Calculated properties

Compound & Space group & Functional & Remark & Result & measured \\
\hline
PbBi$_2$S$_4$ & Pnma, No. 62 & PBE & it relaxed far from the starting structure & elastic constant C33 75.1 GPa; elastic constant C44 27.0 GPa; elastic constant C66 6.0 GPa & - \\
Cs2TeI6 & Fm-3m & revPBE & - & calculated band gap 1.74 eV & optical gap = 1.59 eV (UV-vis reflectance) \\
Cs$_2$HgSn$_3$S$_8$ & P2$_1$2$_1$2$_1$, No. 19 & vdW-DF-cx & - & calculated band gap 1.51 eV & band gap = 2.72 eV (orthorhombic) \\
ThSi2-type BaGe$_2$ & - & vdW-DF3-opt2 & - & volume 27.8 Å³/atom & volume = 27.93 Å³/atom (diffraction) \\
Cs$_2$Cd$_3$Te$_4$ & Ibam, No. 72 & HSEsol & - & volume 37.6 Å³/atom & volume = 37.08 Å³/atom (diffraction) \\
3R-CuGaO$_2$ & - & AM05 & - & lattice constant a 2.978 Å; lattice constant c 17.134 Å & a = 2.977, c = 17.171 Å (delafossite) \\
ZrNiSn half-Heusler & - & r2SCAN & - & elastic constant C33 257 GPa; elastic constant C44 73.4 GPa; elastic constant C66 73.4 GPa & - \\
fluorapatite (Ca$_5$(PO$_4$)$_3$F) & - & r2SCAN & - & bulk modulus 95 GPa & bulk modulus = 94 GPa (fluorapatite, mineral, ultrasonic) \\
Bi$_2$MnTe$_4$ & R-3m, No. 166 & PBEsol & the highest of several in any direction & LO phonon at Γ 149 cm⁻¹ & - \\
Tl$_3$AsSe$_3$ & R3m, No. 160 & rev-vdW-DF2 & - & volume 29.3 Å³/atom & volume = 28.50 Å³/atom (diffraction) \\
Cr$_3$Si & Pm-3n, No. 223 & MS2 & - & bulk modulus 269 GPa & - \\
half-Heusler HfPdSn & F-43m, No. 216 & LAK & - & lattice constant a 6.417 Å & a = 6.299 Å (diffraction) \\
hexagonal La$_2$O$_2$S & - & B3LYP & - & calculated band gap 4.46 eV & - \\
CsSc(SeO$_3$)$_2$ & Pnma, No. 62 & rev-vdW-DF2 & - & calculated band gap 4.21 eV & optical gap = 5.2 eV (298 K, UV-vis diffuse reflectance) \\
chalcopyrite ZnSnP$_2$ & - & r2SCANh & - & calculated least direct gap 1.80 eV & band gap = 1.45 eV (chalcopyrite, 300 K, direct, undoped) \\
AlB2-type VB$_2$ & - & PBE & - & bulk modulus 285 GPa & bulk modulus = 262 GPa (high-pressure X-ray diffraction) \\